Calculated properties

Compound  Symmetry  Method  Remark  Result  lab value
Rb2Y2NpS6  C2/m  HSE06  -  computed minimum direct band gap 3.04 eV  -
K₂Cu₂GeBr₆  C2/m, No. 12  HSE06  -  computed minimum direct band gap 2.70 eV; computed E_g^SOC 2.51 eV  -
C₁₄H₁₅N₅O₆  Pc, No. 7  HSE06  -  computed minimum direct band gap 2.56 eV; computed E_g^SOC 2.52 eV  -
kesterite Cu₂ZnGeSe₄  -  HSE06  -  computed minimum direct band gap 1.05 eV; computed E_g^SOC 0.98 eV; computed lowest direct energy gap with spin–orbit effects 0.98 eV  band gap 1.38 eV (powder, diffuse reflectance)
ZnMnO₃  R3̄, No. 148  HSE06  -  computed minimum direct band gap 3.37 eV  -
K₃La₂SmS₆  C2/m, No. 12  HSE06  4f levels left out  computed minimum direct band gap 3.60 eV  -
VBO3  P21/m  HSE06  -  computed minimum direct band gap 3.05 eV  -
Na₃Sc₃MoO₈  C2/m, No. 12  HSE06  -  computed minimum direct band gap 1.77 eV  -
MgCr₂O₆  Amm2, No. 38  HSE06  -  computed minimum direct band gap 3.93 eV  -
RbCdCl₂F  P4/mmm, No. 123  HSE06  -  computed minimum direct band gap 4.81 eV; computed E_g^SOC 3.93 eV  -
KLiCu2Se2  P-3m1  r2SCAN  -  computed minimum direct band gap 0.80 eV  -
SrN₂  P4₂/mnm, No. 136  HSE06  -  computed minimum direct band gap 1.49 eV  -
K₂La(NO₃)₅·2H₂O  Fdd2, No. 43  r2SCAN  -  computed minimum direct band gap 4.12 eV  -
FrClO4  Pnma  r2SCAN  -  computed minimum direct band gap 6.22 eV; computed E_g^SOC 6.17 eV; computed lowest direct energy gap with spin–orbit effects 6.20 eV  -
Rb2C2O4  Pbam  HSE06  -  computed minimum direct band gap 4.69 eV; computed E_g^SOC 4.69 eV  -
Na2Hg2PoO6  C2/m  HSE06  -  computed minimum direct band gap 3.07 eV; computed E_g^SOC 2.78 eV; computed lowest direct energy gap with spin–orbit effects 3.09 eV  -